{"compound": "EuB2OF6", "space_group": "P1", "method": "r2SCAN+rVV10", "ΔHf [eV/atom]": -3.4}
{"compound": "MgGeAsP", "space_group": "I2_12_12_1", "method": "DFT-r2SCAN", "ΔHf [eV/atom]": -0.4}
{"compound": "Ni2VGa", "space_group": "Fm-3m", "method": "DFT-PBE", "ΔHf [eV/atom]": -0.3}
{"compound": "HfN", "space_group": "P6_3/mmc", "method": "DFT-r2SCAN", "ΔHf [eV/atom]": -1.9, "observed": "HfN (Fm-3m): formation enthalpy -369.2 kJ/mol (298.15 K)"}
{"compound": "K2TlI", "space_group": "R-3m", "method": "DFT-HSE06", "ΔHf [eV/atom]": -0.7}
{"compound": "MoGa2", "space_group": "Cmcm", "method": "DFT-r2SCAN", "ΔHf [eV/atom]": -0.2}
{"compound": "Be3Mo4S11", "space_group": "P-6", "method": "r2SCAN+rVV10", "ΔHf [eV/atom]": -1.0}
{"compound": "cubic CsSnBr3", "space_group": "Pm-3m", "method": "HSEsol", "ΔHf [eV/atom]": -1.3}
{"compound": "La2Ir3Si2", "space_group": "Amm2", "method": "DFT-PBE", "ΔHf [eV/atom]": -0.9}
{"compound": "Y2O2(TeO3)", "space_group": "P-1", "method": "DFT-PBE", "ΔHf [eV/atom]": -2.6}
{"compound": "Ti2WC3", "space_group": "R-3m", "method": "DFT-r2SCAN", "ΔHf [eV/atom]": -0.7}
{"compound": "Cs3Mo5S10F3", "space_group": "P-1", "method": "r2SCAN+rVV10", "ΔHf [eV/atom]": -1.5}
{"compound": "ScOF", "space_group": "Pmmn", "method": "HSE06+D3", "ΔHf [eV/atom]": -3.9}
{"compound": "AuCl", "space_group": "Ibam", "method": "DFT-r2SCAN", "ΔHf [eV/atom]": -0.3, "observed": "AuCl (I41/amd): formation enthalpy -35 kJ/mol (298 K)"}
{"compound": "La2MgMnO6", "space_group": "R-3", "method": "r2SCAN+U", "ΔHf [eV/atom]": -3.2}
{"compound": "BiCdO2I", "space_group": "Cmcm", "method": "DFT-HSE06", "ΔHf [eV/atom]": -1.0}
{"compound": "BaFeGaO4", "space_group": "P321", "method": "r2SCAN+U", "ΔHf [eV/atom]": -2.3}
{"compound": "KMg(CO3)(HCO3)·H2O", "space_group": "P1", "method": "PBE0", "ΔHf [eV/atom]": -1.6}
{"compound": "PdClF", "space_group": "P21/c", "method": "DFT-r2SCAN", "ΔHf [eV/atom]": -1.0}
{"compound": "stibioclaudetite (SbAsO3)", "space_group": "P2_1/c", "method": "r2SCAN+D4", "ΔHf [eV/atom]": -1.4}
{"compound": "NaTl3(SeO3)2", "space_group": "P-3m1", "method": "r2SCAN+rVV10", "ΔHf [eV/atom]": -1.1}
{"compound": "NaBr2", "space_group": "C2/m", "method": "DFT-r2SCAN", "ΔHf [eV/atom]": -1.2}
{"compound": "Rb2K5Br7", "space_group": "Immm", "method": "r2SCAN+rVV10", "ΔHf [eV/atom]": -1.9}
{"compound": "FeNi6Ga", "space_group": "Fm-3m", "method": "DFT-PBE", "ΔHf [eV/atom]": -0.2}
{"compound": "Li3FeCr3O8", "space_group": "C2/m", "method": "r2SCAN+U", "ΔHf [eV/atom]": -2.2}
{"compound": "GdPt2Ge2", "space_group": "I4/mmm", "method": "DFT-r2SCAN", "ΔHf [eV/atom]": -0.9}
{"compound": "NaCuNb2S4", "space_group": "R-3m", "method": "DFT-r2SCAN", "ΔHf [eV/atom]": -1.2}
{"compound": "AlPO4", "space_group": "Cmcm", "method": "r2SCAN0", "ΔHf [eV/atom]": -2.9, "observed": "AlPO4 (P3221): formation enthalpy -1734 kJ/mol (298.15 K, HF solution calorimetry of Juza et al.)"}
{"compound": "CaNiF6", "space_group": "R-3m", "method": "DFT-r2SCAN", "ΔHf [eV/atom]": -2.7}
{"compound": "GaCr4S8", "space_group": "F-43m", "method": "DFT-r2SCAN", "ΔHf [eV/atom]": -1.0}
{"compound": "Re8In2P", "space_group": "P4/mmm", "method": "DFT-r2SCAN", "ΔHf [eV/atom]": 0.6}
{"compound": "ZnC2O4", "space_group": "P2_1/c", "method": "DFT-HSE06", "ΔHf [eV/atom]": -1.3, "observed": "formation enthalpy -984.7 kJ/mol (powder)"}